At the r2SCAN meta-GGA level, BGaIn2N4 in Pm, monoclinic shows a theoretical minimum direct band gap of 1.081 eV.
At the HSE06@PBE level, vacancy-ordered double perovskite Rb2SnBr6 in Fm-3m (-0.5% biaxial strain in the (110) plane) shows a theoretical minimum direct band gap of 2.295 eV.
At the GW (G0W0 from PBEsol) level, 6R-lead(II) iodide in R-3m, rhombohedral shows a theoretical minimum direct band gap of 3.093 eV. As measured, PbI2 (P-3m1) has a band gap of 2.5 eV.
At the HSE06 hybrid DFT level, AsGa2P in P3m1, trigonal (with the lattice vectors of In2PAs) shows a theoretical minimum direct band gap of 0.155 eV. Experiment gives GaP0.5As0.5 (alloy, F-43m) a smallest direct gap of 2.04 eV (polycrystal, 1e+17 carriers per cm³, 300 K, electroreflectance).
According to GGA-PBE, WSSe in P-6m2 has a theoretical minimum direct band gap of 0.956 eV. Experiment gives WSSe (alloy, P63/mmc) an optical gap of 1.77 eV (1 layer, micro-photoluminescence peak).
According to r2SCAN meta-GGA, wurtzite CdO in P63mc (remark: doubtful: the gap is so narrow that the bands may be crossed or inverted) has a theoretical minimum direct band gap of 0.056 eV. In the lab, CdO (rock salt, Fm-3m) shows a smallest direct gap of 2.3 eV.
At the GGA-PBEsol level, Pb2LaNbO6 in C2/m shows a theoretical minimum direct band gap of 1.977 eV.
According to HSE06 hybrid DFT, TaCl2Br2 in Cm (at 3 GPa) has a theoretical minimum direct band gap of 1.927 eV.